Computed values

With SevenNet-l3i5+D3(BJ) (machine-learned potential), we obtain for Zn4HfSiO8 in I-4 a stiffness matrix element C44 of 36.47 GPa, a Poisson's ratio (Voigt–Reuss–Hill average) of 0.385, an isotropic aggregate VP of 5.227 km s⁻¹, a polycrystalline transverse sound velocity of 2.261 km s⁻¹ and a Debye temperature from elastic constants of 326.4 K.

Calculations on K₂PtF₄ in I4/mmm with MACE-MPA-0 (machine-learned potential) yield a stiffness matrix element C44 of 12.25 GPa, a Poisson's ratio (Voigt–Reuss–Hill average) of 0.358, an isotropic aggregate VP of 3.477 km s⁻¹, a polycrystalline transverse sound velocity of 1.634 km s⁻¹ and a Debye temperature from elastic constants of 204.5 K.

With SevenNet-l3i5 (machine-learned potential), we obtain for AgCu₂Al₂ in R3m a stiffness matrix element C44 of 33.16 GPa, a Poisson's ratio (Voigt–Reuss–Hill average) of 0.367, an isotropic aggregate VP of 4.910 km s⁻¹, a polycrystalline transverse sound velocity of 2.251 km s⁻¹ and a Debye temperature from elastic constants of 309.4 K.

Calculations on FeMn₂Ni₃ in P4mm with MACE-MPA-0 (machine-learned potential) yield a stiffness matrix element C44 of 123.7 GPa, a Poisson's ratio (Voigt–Reuss–Hill average) of 0.239, an isotropic aggregate VP of 5.471 km s⁻¹, a polycrystalline transverse sound velocity of 3.205 km s⁻¹ and a Debye temperature from elastic constants of 469.1 K.

With PET-OMat-S (machine-learned potential), we obtain for RuCo₂Ni in P4/mmm (remark: not the ground state) a stiffness matrix element C44 of 160.2 GPa, a Poisson's ratio (Voigt–Reuss–Hill average) of 0.241, an isotropic aggregate VP of 5.662 km s⁻¹, a polycrystalline transverse sound velocity of 3.309 km s⁻¹ and a Debye temperature from elastic constants of 482.8 K.

With r2SCAN, we obtain for B2 RuGa in Pm3̄m a stiffness matrix element C44 of 123.2 GPa, a Poisson's ratio (Voigt–Reuss–Hill average) of 0.302, an isotropic aggregate VP of 5.888 km s⁻¹, a polycrystalline transverse sound velocity of 3.135 km s⁻¹ and a Debye temperature from elastic constants of 438.0 K.

Calculations on SnSiC2 in P63mc with PET-OMat-S+D3(BJ) (machine-learned potential) yield a stiffness matrix element C44 of 104.9 GPa.

Calculations on PdPtTe2 in P-3m1 with PET-OMat-S (machine-learned potential) yield a stiffness matrix element C44 of 13.97 GPa, a Poisson's ratio (Voigt–Reuss–Hill average) of 0.410, an isotropic aggregate VP of 3.418 km s⁻¹, a polycrystalline transverse sound velocity of 1.335 km s⁻¹ and a Debye temperature from elastic constants of 160.3 K.

With r2SCAN, we obtain for hexagonal-diamond Ge in P63/mmc a stiffness matrix element C44 of 44.14 GPa, a Poisson's ratio (Voigt–Reuss–Hill average) of 0.204, a hardness (Vickers, empirical estimate) of 8.177 GPa, an isotropic aggregate VP of 5.254 km s⁻¹, a polycrystalline transverse sound velocity of 3.205 km s⁻¹ and a Debye temperature from elastic constants of 371.2 K. Experimentally, Ge (Fd-3m) has a Knoop hardness of 7.65 GPa, a longitudinal speed of sound of 5.18 km/s (293 K) and a transverse speed of sound of 3.1 km/s (293 K). Experimentally, Ge (cubic, Fd-3m) has a Poisson's ratio of 0.278. Experimentally, Ge (diamond, Fd-3m) has a Debye temperature of 370 K (0 K).

Calculations on Sc₂AgSnN₄ in P6̄m2 with PET-MAD-S 1.6 (machine-learned potential) yield a stiffness matrix element C44 of 71.86 GPa, a Poisson's ratio (Voigt–Reuss–Hill average) of 0.366, an isotropic aggregate VP of 6.160 km s⁻¹, a polycrystalline transverse sound velocity of 2.831 km s⁻¹ and a Debye temperature from elastic constants of 395.8 K.

With Stillinger-Weber (force field), we obtain for Zn₃SeTe₂ in P3m1 a stiffness matrix element C44 of 25.22 GPa, a Poisson's ratio (Voigt–Reuss–Hill average) of 0.321, an isotropic aggregate VP of 4.396 km s⁻¹, a polycrystalline transverse sound velocity of 2.259 km s⁻¹ and a Debye temperature from elastic constants of 252.7 K.

With EAM (force field), we obtain for Fe₂PtNi₅ in P4/mmm a stiffness matrix element C44 of 107.7 GPa.